In experiments on Cr3Ga (Pm-3n), the volume is 12.58 Å³/atom (diffraction). A15 Cr3Ga (Pm-3n) was studied in r²SCAN, where its volume equals 14.4 Å³ per atom. Measurements on TiCr2 (P63/mmc) find a volume of 14.05 Å³/atom (diffraction). C14 TiCr2 (P63/mmc) was studied in vdW-DF2, where its volume equals 14.1 Å³ per atom.